First-principles data

SnSiC4N8 (space group P-43m, No. 215) by TM -> mean atomic volume 24.4 Å^3/atom
iridium boride Ir3B2 (space group Imma, No. 74), uniaxial strain ε = -0.5% along [001] by GGA-PBEsol -> mean atomic volume 11.6 Å^3/atom
Pd2Pt2Al (space group I4/mmm) by GGA-PBEsol -> mean atomic volume 14.4 Å^3/atom
barium silicide BaSi2 (space group P4332, No. 212), at p = 1.5 GPa by vdW-DF3-opt2 -> mean atomic volume 24.6 Å^3/atom [experiment: BaSi2 (P-3m1) at ambient pressure: volume 25.20 Å³/atom (diffraction)]
Cd4HgTe2Se3 (space group Cm, No. 8), biaxially strained by -1.5% in the (100) plane by Stillinger-Weber (force field) -> mean atomic volume 29.6 Å^3/atom
B1 USb by SevenNet-l3i5 (machine-learned potential) -> mean atomic volume 29.8 Å^3/atom [experiment: volume 29.85 Å³/atom (diffraction)]
lithium gallium tin selenide LiGaSnSe4 (space group I-4, No. 82) by r²SCAN -> mean atomic volume 26.7 Å^3/atom
CsZnCdBO3Cl2 (space group R3, No. 146), at p = 1 GPa by PET-OMat-S+D3(BJ) (machine-learned potential) -> mean atomic volume 23.9 Å^3/atom